At the r2SCAN+rVV10 level, AcZn2GeSi in P4/nmm shows a volume per atom of 20.1 Å^3/atom. At the PBE level, Ta2OsIrSb2 in I-42d shows a volume per atom of 20.2 Å^3/atom. According to r2SCAN, Rb2O2 in P42/mnm has a volume per atom of 26.9 Å^3/atom. At the r2SCAN level, CdClF in P31m shows a volume per atom of 18.8 Å^3/atom. At the r2SCAN+rVV10 level, Gd(NO3)(OH)2 in P21 shows a volume per atom of 9.8 Å^3/atom. Experiment gives it a volume of 10.11 Å³/atom (296 K, diffraction). According to r2SCAN, TiPtZn2 in F-43m has a volume per atom of 14.5 Å^3/atom. At the r2SCAN+U level, Zn2Mo3O8 in R-3m shows a volume per atom of 12.1 Å^3/atom. Measurements on Zn2Mo3O8 (P63mc) find a volume of 11.06 Å³/atom (293 K, diffraction). According to r2SCAN+U+rVV10, Fe3OCl6 in Amm2 has a volume per atom of 23.4 Å^3/atom. According to r2SCAN, Zr5Ge4 in P63/mcm has a volume per atom of 19.1 Å^3/atom. According to PBEsol, Li3Zn2VN4 in C2 has a volume per atom of 9.9 Å^3/atom. According to PBE, Cs2PtP2 in Cmcm has a volume per atom of 33.2 Å^3/atom. According to r2SCAN+U, Cr2O3 in P21/c has a volume per atom of 9.6 Å^3/atom. Experimentally, Cr2O3 (R-3c) has a volume of 9.65 Å³/atom (diffraction).